compound  symmetry  method  result  experiment
InAsSe  Pnma  hybrid DFT (HSE06)  calculated E_g 1.23 eV  -
CdRh2O4  Pnma  DD-r2SCANH with spin-orbit coupling  energy by which the lowest direct gap exceeds the band gap with the DD-r2SCANH functional 0.11 eV  -
NiGe64  R-3m  hybrid DFT (HSE06)  calculated energy gap including spin-orbit interaction 0.41 eV  -
costibite cobalt sulfoantimonide  -  r2SCAN+rVV10  V/N 16.8 A^3/atom  volume = 17.15 Å³/atom (diffraction)
defect chalcopyrite HgGa2Se4  I-4  r2SCAN+rVV10  ρ 6.10 g cm⁻³; E_hull (compound itself excluded from the hull) -28 meV per atom; cohesive energy per atom 3.11 eV atom⁻¹  density = 6.18 g/cm³ (defect chalcopyrite)
Sc2Sr3O6  I4/mmm  hybrid DFT (HSE06)  calculated direct band gap 4.04 eV; calculated energy gap including spin-orbit interaction 4.04 eV  -
MgB7  Imma  DFT (r2SCAN)  ρ 2.64 g cm⁻³; E_hull (compound itself excluded from the hull) -30 meV per atom; cohesive energy per atom 5.79 eV atom⁻¹  density = 2.59 g/cm³ (MgAlB14 type, powder)
Nd2LiSi2(201) surface  P4/mbm  the study of adsorption in HSE06+D4 (starting from r2SCAN's structures)  H adsorption energy (HSE06+D4) -0.79 eV; E_ads of CO (HSE06+D4) -1.63 eV; HSE06-D4 adsorption energy of H relative to that of CO 0.84 eV  -
GaGeTe (gallium germanium telluride)  R-3m  DFT (r2SCAN)  V/N 28.7 A^3/atom  -
CaPtAl3  I4mm  DFT (r2SCAN)  bulk modulus 86 GPa  -
Ba2InNbO6 (barium indium niobate)  Fm-3m  DFT (r2SCAN)  depth of the in-gap state of the self-trapped hole 1.46 eV; self-trapped hole (STH) binding energy 0.41 eV  -
Al24Ga7SbN32  Cm  r2SCANh  ΔE_f -1.32 eV atom⁻¹  -
FeAsTe  P2_1/c  G0W0 with spin-orbit coupling  calculated E_g 0.99 eV  -
simple hexagonal elemental tin  -  DFT (r2SCAN)  net magnetization 0.00 μB per atom  -
RbZnBr3  C2/c  hybrid DFT (HSE06)  calculated E_g 4.29 eV  -
Sc3ZnN2  P6_3/mmc  DFT (r2SCAN)  maximum atomic magnetic moment μ_max 0.03 Bohr magnetons; magnetic polarization J 0.02 T; absolute DOS spin polarization at E_F 26 %  -